compound & symmetry & functional & volume [Å³ per atom] & observed \\
\hline
orthorhombic SeO$_{2}$ & No. 26 & r2SCAN meta-GGA & 15 & SeO2 (P42/mbc): volume 14.58 Å³/atom (139 K, diffraction) \\
In3Bi2 & P-3m1 & r2SCAN+rVV10 & 32 & - \\
tetragonal Li$_{4}$ZnSeS$_{2}$ & No. 119 & r2SCAN meta-GGA & 17 & - \\
orthorhombic Ba$_{2}$LaTe$_{2}$I$_{3}$ & No. 55 & r2SCAN meta-GGA & 42 & - \\
tetragonal ErOI & No. 129 & optB86b-vdW & 23 & - \\
trigonal Mg$_{3}$Pd$_{2}$AuH$_{3}$ & No. 164 & r2SCAN meta-GGA & 12 & - \\
orthorhombic NaMgSeCl & No. 26 & r2SCAN meta-GGA & 28 & - \\
cubic BaIrTlH$_{6}$ & No. 216 & r2SCAN meta-GGA & 15 & - \\
tetragonal RaWO$_{4}$ & No. 141 & r2SCAN meta-GGA & 21 & - \\
cubic Lu$_{2}$SnSe$_{4}$ & No. 227 & r2SCAN+rVV10 & 29 & - \\
tetragonal Ra$_{2}$IBrF$_{2}$ & No. 129 & r2SCAN meta-GGA & 30 & - \\
orthorhombic TiP$_{2}$Se$_{2}$S$_{4}$ & No. 43 & r2SCAN+rVV10 & 26 & - \\
cubic Ca$_{4}$Mg$_{3}$Hg & No. 229 & r2SCAN meta-GGA & 30 & - \\
tetragonal KTl$_{2}$NbTe$_{4}$ & No. 121 & r2SCAN+rVV10 & 36 & - \\
cubic perovskite AgZnF$_{3}$ & - & r2SCAN meta-GGA & 13 & volume 11.77 Å³/atom (diffraction) \\
rhombohedral RbCd$_{4}$As$_{3}$ & No. 166 & r2SCAN+rVV10 & 27 & volume 26.70 Å³/atom (200 K, diffraction) \\